Simulation summary

compound, symmetry, system, functional, result, lab value
wurtzite CuCl, P63mc, -, GGA-PBE, lattice constant a 3.812 Å; lattice constant c 6.317 Å; density 4.137 g/cm³; mean distance to the nearest neighbour 2.328 Å; shortest distance between two atoms 2.328 Å, "a = 3.91, c = 6.42 Å (wurtzite, high-temperature phase); CuCl (γ, zincblende, F-43m): density = 4.14 g/cm³"
2H-LiNbS2, P63/mmc, -, GGA-PBEsol, lattice constant a 3.330 Å; lattice constant c 12.85 Å; density 4.412 g/cm³; mean distance to the nearest neighbour 2.491 Å; shortest distance between two atoms 2.477 Å, "a = 3.331, c = 12.9 Å (diffraction)"
WMoS2Te2, P3m1, "vanadium substitutional on W, 1-in-4 replacement", rev-vdW-DF2, lattice constant a 3.359 Å; lattice constant c 13.14 Å; mean distance from the doped site to its 6 nearest neighbours 2.533 Å; change in volume per atom -0.446 %, -
MoSTe, -, ultrathin sheet, GGA-PBE, lattice constant a 3.365 Å; mean distance to the nearest neighbour 2.532 Å; height between the outermost atoms 3.377 Å; mean distance from S to its 3 nearest neighbours 2.438 Å, -
ScAgSn, P-62m, -, r²SCAN, lattice constant a 7.152 Å; lattice constant c 4.328 Å, "a = 7.082, c = 4.339 Å (293 K, diffraction)"
Ni2B (dinickel boride), I4/mcm, "P_{B} defect, 1-in-8 replacement", GGA-PBEsol, lattice constant a 4.971 Å; lattice constant c 4.257 Å; mean distance from the doped site to its 10 nearest neighbours 2.211 Å; change in volume per atom 3.267 %, -
Al2NP, R3m, "Si_{P} defect, 1-in-7 replacement", PBE+D3(BJ), lattice constant a 3.434 Å; lattice constant c 17.74 Å; mean distance from the doped site to its 4 nearest neighbours 2.384 Å; change in volume per atom -2.292 %, -
Ga3AsSb2, P3m1, -, GGA-PBE, lattice constant a 4.293 Å; lattice constant c 10.51 Å, -
Zn3S2Se, R3, "In substituting for Zn (site 4 of 4), 1 in 12", GGA-PBEsol, lattice constant a 6.747 Å; lattice constant c 19.23 Å; mean distance from the doped site to its 4 nearest neighbours 2.645 Å; change in volume per atom 3.835 %, -
WSeTe, Pm, -, r²SCAN+D3(BJ), lattice constant a 5.900 Å; lattice constant b 3.416 Å; lattice constant c 13.81 Å; density 9.318 g/cm³; mean distance to the nearest neighbour 2.592 Å; β of the conventional cell 91.75 °, -
211 MAX phase Nb2AlC, -, -, GGA-PBE, lattice constant a 3.116 Å; lattice constant c 13.93 Å, "a = 3.106 Å (powder, X-ray diffraction)"
TiAlN2, P3m1, -, GGA-PBEsol, lattice constant a 3.156 Å; lattice constant c 5.225 Å; density 3.790 g/cm³; mean distance to the nearest neighbour 1.920 Å; shortest distance between two atoms 1.904 Å, -
Ti3V2Si3, P63/mcm, -, r²SCAN, lattice constant a 7.314 Å; lattice constant c 4.925 Å; density 4.800 g/cm³; mean distance to the nearest neighbour 2.529 Å; mean distance from V to its 8 nearest neighbours 2.530 Å, -
B1 aluminum arsenide, -, -, GGA-PBE, lattice constant a 5.308 Å; density 4.527 g/cm³; mean distance to the nearest neighbour 2.654 Å; mean distance from Al to its 6 nearest neighbours 2.654 Å, AlAs (F-43m): density = 3.73 g/cm³ (300 K)
In4AlP5, Cm, -, r²SCAN, lattice constant a 7.122 Å; lattice constant b 4.112 Å; lattice constant c 16.98 Å, -
brunogeierite (GeFe2O4), -, -, GGA-PBE, lattice constant a 8.453 Å, a = 8.411 Å (spinel)
MgCdSn2O6, R3, "Al_{Sn} defect (site 1 of 2), x_Al = 12.5%", GGA-PBEsol, lattice constant a 5.352 Å; lattice constant c 14.37 Å; mean distance from the doped site to its 6 nearest neighbours 1.956 Å; change in volume per atom -2.088 %, -
Cu3Sn, P63/mmc, -, GGA-PBEsol, lattice constant a 5.489 Å; lattice constant c 4.262 Å; density 9.238 g/cm³; mean distance to the nearest neighbour 2.609 Å; shortest distance between two atoms 2.573 Å, Cu3Sn (phase not stated): density = 8.9 g/cm³ (298 K)
VGe3, Pm-3n, "Si_{Ge} defect, x_Si = 16.7%", GGA-PBEsol, lattice constant a 4.972 Å; mean distance from the doped site to its 14 nearest neighbours 2.887 Å; change in volume per atom -2.780 %, -
GaSe, -, "Sn substituting for Ga in a sheet, 1 in 18", GGA-PBEsol, lattice constant a 3.788 Å; height between the outermost atoms 4.988 Å; mean distance from the doped site to its 4 nearest neighbours 2.683 Å; change in area per atom 1.644 %, -
CdSnPSb, R3m, "Si_{P} defect, 1-in-7 replacement", GGA-PBEsol, lattice constant a 4.341 Å; lattice constant c 21.52 Å; mean distance from the doped site to its 4 nearest neighbours 2.541 Å; change in volume per atom -0.103 %, -
K2RbCl3, I4/mmm, "S substituting for Cl (next to 2 K and 4 Rb), 1 in 15", GGA-PBEsol, lattice constant a 4.492 Å; lattice constant c 19.03 Å; mean distance from the doped site to its 6 nearest neighbours 3.215 Å; change in volume per atom 0.547 %, -
WSSe, P3m1, "P_{S} defect (site 3 of 4), 1-in-12 replacement", PBE+D3(BJ), lattice constant a 3.221 Å; lattice constant c 24.62 Å; mean distance from the doped site to its 3 nearest neighbours 2.436 Å; change in volume per atom -0.664 %, -
GeSi5N8, Pm, "C_{N} defect (site 1 of 8), x_C = 12.5%", r²SCAN, lattice constant a 7.768 Å; lattice constant b 2.908 Å; lattice constant c 7.816 Å; mean distance from the doped site to its 3 nearest neighbours 1.858 Å; change in volume per atom 2.396 %, -